{"compound": "Sr2AlNbO6 (strontium aluminum niobate)", "space_group": "P4/mmm", "system": "-0.75% uniaxial strain along [100]", "method": "mBJ", "computed E_g^dir [eV]": 1.880}
{"compound": "Fe3CoNi8", "space_group": "P2/m", "system": "+0.75% uniaxial strain along [001]", "method": "PBE", "distance from Fe to its farthest first-shell neighbor [angstrom]": 2.541, "mean transverse strain ε_trans [%]": -0.243}
{"compound": "WNbSe3Te", "space_group": "P3m1", "system": "+3% biaxial strain in the (0001) plane", "method": "r2SCAN+rVV10", "computed energy gap [eV]": 0.00}
{"compound": "MoSeTe", "system": "atomically thin sheet, +2.4% biaxial strain in its plane", "method": "LDA", "lowest zone-center optical phonon frequency (negative if imaginary) [1/cm]": 135.1}
{"compound": "β-cobalt monoaluminide", "method": "PW91", "density of states N(E) averaged over approximately E_F ± 0.2 eV [states/eV per atom]": 0.445, "average electron speed at the Fermi level [10⁵ m/s]": 3.072}
{"compound": "hexagonal close-packed elemental lead", "method": "PBEsol", "density of states N(E) averaged over approximately E_F ± 0.2 eV [states/eV per atom]": 0.562, "G_VRH [GPa]": 10.99, "Young's modulus (Voigt–Reuss–Hill average) [GPa]": 30.56, "elastic modulus C11 [GPa]": 68.31, "elastic modulus C12 [GPa]": 42.75, "elastic modulus C13 [GPa]": 34.36, "experiment": "Pb (Fm-3m): shear modulus 5.5 GPa (typical value), Young's modulus 16 GPa"}
{"compound": "ordered Ta0.5Nb0.5C", "space_group": "P4/mmm", "system": "at 5 GPa", "method": "r2SCAN", "unit-cell parameter a [angstrom]": 3.148, "c lattice constant [angstrom]": 4.451, "mass per unit volume [g cm⁻³]": 11.21, "mean nearest-neighbour distance [angstrom]": 2.226, "shortest C–X distance (X in the first shell) [angstrom]": 2.226, "distance from C to its farthest first-shell neighbor [angstrom]": 2.226}
{"compound": "GaP (gallium monophosphide)", "space_group": "F-43m", "system": "on the lattice of GaAs", "method": "PBEsol", "remark": "without LO-TO splitting", "maximum zone-center phonon frequency (no LO-TO splitting) [1/cm]": 306, "experiment": "unstrained GaP (zincblende, F-43m): highest zone-centre phonon 365 cm⁻¹ (quoted experimental phonon frequency)"}
{"compound": "MgHfO3 (magnesium hafnate)", "space_group": "R3c", "method": "MACE-MPA-0 (machine-learned potential)", "G_VRH [GPa]": 89.64, "Young's modulus (Voigt–Reuss–Hill average) [GPa]": 227.1, "elastic modulus C11 [GPa]": 284.1, "elastic modulus C12 [GPa]": 108.8, "elastic modulus C13 [GPa]": 101.9, "elastic modulus C33 [GPa]": 266.6}
{"compound": "LuAlTa2O8", "space_group": "P2", "method": "PBE", "computed E_g^dir [eV]": 4.025}
{"compound": "ordered Al0.5Ga1.5O3", "space_group": "R3", "method": "PBEsol", "mean atomic volume [Å³/atom]": 9.4}
{"compound": "MoSe2 (molybdenum(IV) selenide)", "system": "atomically thin sheet", "method": "TPSS", "IP [eV]": 5.37}
{"compound": "TaNbO5", "space_group": "Pm", "system": "+3% uniaxial strain along [001], other dimensions held", "method": "PBE", "mean nearest-neighbour distance [angstrom]": 1.941, "shortest O–X distance (X in the first shell) [angstrom]": 1.885, "distance from O to its farthest first-shell neighbor [angstrom]": 2.231}
{"compound": "LiNiO2 (lithium nickel dioxide)", "space_group": "Imma", "method": "PBEsol", "mean atomic volume [Å³/atom]": 8.0}
{"compound": "GaB2AsSb2", "space_group": "Imm2", "method": "r2SCAN", "E_form [eV/atom]": 0.11}
{"compound": "Al2NP", "space_group": "R3m", "system": "+0.5% uniaxial strain along [11-20]", "method": "PBE+D3(BJ)", "strain energy [meV per atom]": 0.117, "stress along the uniaxial loading direction (positive for tension) [GPa]": 0.600}
{"compound": "Ca2NiF6", "space_group": "Cmce", "method": "PBE+U", "unit-cell parameter a [angstrom]": 16.10, "b lattice parameter [angstrom]": 5.440, "c lattice constant [angstrom]": 5.432}
{"compound": "Cs4As3Cl3", "space_group": "Cm", "system": "+2% biaxial strain in the (001) plane", "method": "r2SCAN", "mean atomic volume [Å³/atom]": 43.4}
{"compound": "MgZnSe2", "space_group": "R3m", "method": "PBE", "electron band mass [mₑ]": 0.13}
{"compound": "L12 Pd3Fe", "method": "revPBE", "elastic modulus C12 [GPa]": 138.2, "elastic modulus C44 [GPa]": 95.89, "maximum local spin moment [Bohr magnetons]": 3.335, "VRH Poisson's ratio": 0.320, "speed of sound (longitudinal, polycrystalline) [km/s]": 4.951, "polycrystalline shear wave velocity [km/s]": 2.548, "experiment": "C44 90 GPa (L12 ordered (Cu3Au type), 80 K), ordered moment 2.73 μB (AuCu3 type, for Fe, literature value, atomic order possibly incomplete)"}
{"compound": "La2IrSn4", "space_group": "Amm2", "system": "+3% biaxial strain in the (010) plane, other dimensions held", "method": "PBE", "density of states N(E) averaged over approximately E_F ± 0.2 eV [states/eV per atom]": 0.587, "strain energy [meV per atom]": 20.83, "avg. in-plane stress (+ = tension) [GPa]": 3.819}
{"compound": "Ge5Si", "space_group": "P2/m", "method": "HSE06", "computed E_g^dir [eV]": 1.143}
{"compound": "CdSiCS", "space_group": "P3m1", "system": "-1.5% uniaxial strain along [0001]", "method": "PBE", "computed E_g^dir [eV]": 0.999}
{"compound": "TiAsCl", "space_group": "P3m1", "system": "+1% biaxial strain in the (0001) plane", "method": "PBE+D3(BJ)", "mean atomic volume [Å³/atom]": 20.7}